TPSS gives cooperite (platinum(II) sulfide) a volume per atom of 18.9 Å3/atom. In experiments on it, the volume is 18.36 Å³/atom (diffraction).

vdW-DF-cx predicts that rutile tin dioxide (space group #136) (at a pressure of 3 GPa) has a volume per atom of 12.5 Å3/atom. Experiment gives SnO2 (P42/mnm) at ambient pressure a volume of 11.91 Å³/atom (diffraction).

LDA predicts that GaBP2 (space group #156) has a volume per atom of 15.3 Å3/atom.

EAM (force field) gives silver (at a pressure of 9 GPa) a volume per atom of 15.9 Å3/atom. In the lab, Ag (Fm-3m) at ambient pressure shows a volume of 17.05 Å³/atom (293 K, diffraction).

LDA predicts that rocksalt hafnium carbide (at a pressure of 16 GPa) has a volume per atom of 11.4 Å3/atom.

PET-OMat-S (machine-learned potential) predicts that titanium difluoride (space group #225) has a volume per atom of 11.7 Å3/atom. Experiment gives TiF2 (Fm-3m) a volume of 11.42 Å³/atom (diffraction).

LDA predicts that zincblende boron arsenide has a volume per atom of 13.4 Å3/atom. In the lab, BAs (F-43m) shows a volume of 13.63 Å³/atom (diffraction).

PBEsol predicts that Na2O (space group Fm-3m) has a volume per atom of 14.1 Å3/atom. Experiment gives Na2O (Fm-3m) a volume of 14.25 Å³/atom (diffraction).

PBEsol predicts that cubic lithium bismuthide (space group #225) has a volume per atom of 18.6 Å3/atom.

optB88-vdW predicts that aluminum nitride (at a pressure of 3 GPa) has a volume per atom of 10.6 Å3/atom. Experiment gives AlN (P63mc) at ambient pressure a volume of 10.43 Å³/atom (diffraction).

r²SCAN gives LaRh2B2C (space group #139) a volume per atom of 13.0 Å3/atom.

PBEsol predicts that niobium (at a pressure of 10 GPa) has a volume per atom of 16.6 Å3/atom. In the lab, Nb (Im-3m) at ambient pressure shows a volume of 17.98 Å³/atom (diffraction).

PET-OMAD-S (machine-learned potential) gives alpha-zirconium (space group #194) a volume per atom of 22.5 Å3/atom. When it is measured, the volume is 23.28 Å³/atom (diffraction).

PBEsol predicts that bcc vanadium (biaxial ε_∥ = +1%, (001) plane) has a volume per atom of 13.1 Å3/atom. In experiments on unstrained V (Im-3m), the volume is 13.85 Å³/atom (diffraction).

MACE-MPA-0 (machine-learned potential) predicts that RbYS2 (space group #166) has a volume per atom of 27.9 Å3/atom. When it is measured, the volume is 26.95 Å³/atom (302 K, diffraction).

PBEsol gives fluorite-type PtGa2 (space group Fm-3m) (+2% biaxial strain in the (110) plane) a volume per atom of 17.4 Å3/atom. Experiment gives unstrained PtGa2 (Fm-3m) a volume of 17.21 Å³/atom (diffraction).